Simulation summary

Ag3Cu3SnSb (No. 25) by r2SCAN+D3(BJ) (remark: doubtful: it includes the strain energy of another functional's geometry) → formation energy per atom 0.12 eV atom⁻¹
Mg2CdZn3O6 (No. 156), -1% isotropic strain within the (11-20) plane by PBEsol+D3 → m_e* 0.25 m_e
simple cubic Sn by LDA → G_VRH 16.05 GPa, isotropic Young's modulus in the Voigt–Reuss–Hill (VRH) scheme 44.00 GPa, elastic stiffness constant C11 130.2 GPa, elastic stiffness constant C12 19.67 GPa, elastic stiffness constant C44 4.59 GPa, isotropic Poisson ratio (VRH) 0.370 [lab value: Sn (I41/amd): Poisson's ratio 0.34 (polycrystal, rolled); Sn (β (tetragonal), I41/amd): shear modulus 20.6 GPa; Sn (β, I41/amd): Young's modulus 50 GPa (298 K)]
ScAl3O6 (P-3m1) by PBE → directional harmonic mean hole mass ⟨1/m_h*⟩⁻¹ 0.814 m_e
ordered Ge0.1Si0.9 (No. 119), -1.6% strain applied along the [100] axis by GFN1-xTB (tight binding) → volume per atom 22.0 A^3/atom
Hf3ZrS8 (I-42m) by LDA → directional harmonic mean hole mass ⟨1/m_h*⟩⁻¹ 0.376 m_e
Ba2FeNbO6 (No. 123), -0.8% isotropic strain within the (110) plane by AM05 → average DOS within approximately ±0.2 eV of the Fermi level 0.263 states/eV per atom, spin polarisation near the Fermi level -40.27 %, maximum spin magnetic moment on a single atom 3.257 μ_B
Co6BP (No. 5) by PBE → volume per atom 10.0 A^3/atom
Sc5FeN6 (P-3m1) by r²SCAN → theoretical band gap E_g 0.24 eV
10H-ZnS, at 4.5 gigapascals by PBE → volumetric strain -5.550 %
ordered Ga0.2Al0.8P (No. 119), -0.5% isotropic strain within the (001) plane by HSE06 → theoretical band gap E_g 2.35 eV
RhNiAl2 (No. 123) by PBEsol → average DOS within approximately ±0.2 eV of the Fermi level 0.424 states/eV per atom, average band velocity magnitude at E_F 4.572 10⁵ m/s
ordered Ta0.5Nb0.5C (No. 166), -1.5% isotropic strain within the (0001) plane by PET-MAD-S 1.6 (machine-learned potential) → strain energy 5.389 meV atom⁻¹, mean in-plane stress (negative in compression) -5.281 GPa
SnSi5C6 (No. 8) by GFN1-xTB (tight binding) → volume per atom 11.6 A^3/atom
beta-SnSe (No. 63) by LDA → volume per atom 25.1 A^3/atom [lab value: SnSe (Fm-3m): volume 27.27 Å³/atom (diffraction)]
WMn3Co4P4 (No. 6), +1.5% isotropic strain within the (100) plane by PBE → net magnetic moment μ 0.85 μB/atom
Mg4HfSiO8 (No. 12) by SCAN → volume per atom 10.5 A^3/atom
Na5LiS6 (No. 38), at 2 gigapascals by PBE → a 5.248 Å, unit-cell parameter b 12.82 Å, lattice parameter c 7.350 Å, ρ_calc 2.110 g/cc, ⟨d_NN⟩ 2.465 Å, minimum first-shell coordination distance d_min of Na 2.812 Å
Ga2InN3 (R3), +1.6% uniaxial strain along [0001] by mBJ → directional harmonic mean hole mass ⟨1/m_h*⟩⁻¹ 0.514 m_e
SrSnO2 (No. 99) by PBE+D3(BJ) (remark: without LO-TO splitting) → highest optical phonon frequency at Γ 362 cm^-1
InGaO3 (No. 161) by r²SCAN (remark: without LO-TO splitting) → highest optical phonon frequency at Γ 657 cm^-1
zinc blende Sn0.5Ge0.5 by PBEsol (remark: doubtful) → average DOS within approximately ±0.2 eV of the Fermi level 0.049 states/eV per atom
Mg2ZnN2 (No. 139) by r2SCAN+D3(BJ) → theoretical smallest direct gap 0.757 eV
MnSeO4 (No. 63), (001)-layered antiferromagnetic order by r2SCAN0 → theoretical smallest direct gap 4.190 eV, maximum spin magnetic moment on a single atom 4.588 μ_B [lab value: MnSeO4 (α, NiSO4 type, Cmcm): ordered moment 4.76 μB (for Mn, 5 K, neutron diffraction)]
W2VS4Se2 (Cm) by PBE (remark: doubtful: it includes the strain energy of another functional's geometry) → formation energy per atom -0.75 eV atom⁻¹
rock salt YSe (No. 225), +1.2% isotropic strain within the (001) plane by PBEsol → volume per atom 23.5 A^3/atom [lab value: unstrained YSe (Fm-3m): volume 23.19 Å³/atom (diffraction)]
InAuCu (No. 74) by LDA → formation energy per atom -0.05 eV atom⁻¹
ScBiSe2Te, 2D sheet by PBEsol (remark: doubtful) → CBM depth below vacuum 4.10 eV
Rb3Bi2 (No. 15) by PBEsol → theoretical band gap E_g 0.00 eV
Tl2Cd2Cl3I3 (P-4m2) by PBE → formation energy per atom -0.83 eV atom⁻¹
Cs2KAsI6 (Fm-3m) by GLLB-SC → theoretical band gap E_g 3.66 eV
NbTaRuCo5 (Pmm2), at 5 GPa by PET-MAD-S 1.6 (machine-learned potential) → volume per atom 12.0 A^3/atom